First-principles data

1. ordered Sn0.4Si0.6 in Imm2, under biaxial strain of +0.5% in the (100) plane: MACE-MPA-0 (machine-learned potential) cell volume per atom 26.0 A^3/atom
2. beta-cristobalite SiO2 in Fd-3m, +2.4% uniaxial strain parallel to [111]: non-SCC DFTB (tight binding) cell volume per atom 16.4 A^3/atom; vs lab value: unstrained SiO2 (Fd-3m): volume = 15.04 Å³/atom (diffraction)
3. NaScPd6O8 in Pm-3: GGA-PBE cell volume per atom 12.1 A^3/atom
4. Ta2Nb4C3 in P-3m1: rev-vdW-DF2 cell volume per atom 14.1 A^3/atom